DFT results

GGA-PBE predicts that TaCl5 in C2/m has a volume of 36 Å³/atom. Experiment gives it a volume of 26.38 Å³/atom (193 K, diffraction).
vdW-DF3-opt2 predicts that Ce3Al in P63/mmc has a volume of 25 Å³/atom. In experiments on it, the volume is 29.27 Å³/atom (diffraction).
AM05 gives Tl3CuNb2Se12 in P21/c (remark: it relaxed far from the starting structure) a volume of 28 Å³/atom. In experiments on it, the volume is 26.09 Å³/atom (175 K, diffraction).
SCAN gives stibnite Sb2S3 a volume of 25 Å³/atom. When Sb2S3 (Pnma) is measured, the volume is 24.38 Å³/atom (293 K, diffraction).
r²SCAN predicts that half-Heusler MnNiSb in F-43m has a volume of 17 Å³/atom. When MnNiSb (F-43m) is measured, the volume is 17.16 Å³/atom (diffraction).
r2SCAN+D3 predicts that tetragonal PbWO4 (remark: D3 may have made this false) has a volume of 15 Å³/atom. When it is measured, the volume is 14.87 Å³/atom (1 K, diffraction).
HSE06+D3 gives TbScO3 in Pnma a volume of 12 Å³/atom. When it is measured, the volume is 12.39 Å³/atom (diffraction).
MACE-MPA-0 (a learned potential that was trained on PBE), at its own relaxed structure and not DFT's gives C15 ScNi2 a volume of 14 Å³/atom. Measurements on it find a volume of 13.72 Å³/atom (diffraction).
revPBE predicts that orthorhombic Cu2CdGeS4 has a volume of 21 Å³/atom. As measured, Cu2CdGeS4 (Pmn21) has a volume of 19.85 Å³/atom (diffraction).
PBE0 predicts that kesterite Cu2ZnGeS4 in I-4 has a volume of 19 Å³/atom.
r2SCAN+D4 gives UO2 in Fm-3m a volume of 14 Å³/atom. When it is measured, the volume is 13.63 Å³/atom (diffraction).
r2SCAN+D4 predicts that CsSmCdSe3 in Cmcm has a volume of 32 Å³/atom. In the lab, it shows a volume of 31.66 Å³/atom (153 K, diffraction).
optB88-vdW predicts that CsCdAuS2 in Cmme has a volume of 28 Å³/atom. Experiment gives it a volume of 27.93 Å³/atom (diffraction).
revPBE gives A15 Zr3Au a volume of 21 Å³/atom. In experiments on Zr3Au (Pm-3n), the volume is 20.64 Å³/atom (diffraction).
GGA-PBE predicts that KInSe2 in C2/c has a volume of 33 Å³/atom. Experiment gives it a volume of 31.17 Å³/atom (diffraction).
HSE06+D3 predicts that SbSBr in Pnma has a volume of 25 Å³/atom. In experiments on it, the volume is 26.18 Å³/atom (diffraction).
BEEF-vdW gives Ni3Ti-type ZrPd3 a volume of 17 Å³/atom. When it is measured, the volume is 15.74 Å³/atom (diffraction).
B3LYP gives Nb5Ga3 in I4/mcm a volume of 17 Å³/atom. In experiments on it, the volume is 16.78 Å³/atom (diffraction).
HSEsol gives Ta4AlC3 MAX phase a volume of 12 Å³/atom. As measured, Ta4AlC3 (P63/mmc) has a volume of 12.64 Å³/atom (293 K, diffraction).
HSE predicts that scheelite-type CaWO4 has a volume of 13 Å³/atom. Measurements on it find a volume of 13.04 Å³/atom (298 K, diffraction).
PBEsol, at 300 K with vibrations, on the crystal relaxed again in that gives Ag in Fm-3m a volume of 17 Å³/atom. As measured, it has a volume of 17.05 Å³/atom (293 K, diffraction).
optB88-vdW predicts that brownmillerite-type Ca2Fe2O5 has a volume of 12 Å³/atom. When it is measured, the volume is 12.46 Å³/atom (300 K, diffraction).
r2SCAN+D4 gives perovskite ErFeO3 a volume of 11 Å³/atom. Experimentally, ErFeO3 (Pnma) has a volume of 11.15 Å³/atom (diffraction).
HSEsol gives Pb7O4(BO3)Br3 in C2/c a volume of 21 Å³/atom. As measured, it has a volume of 21.17 Å³/atom (293 K, diffraction).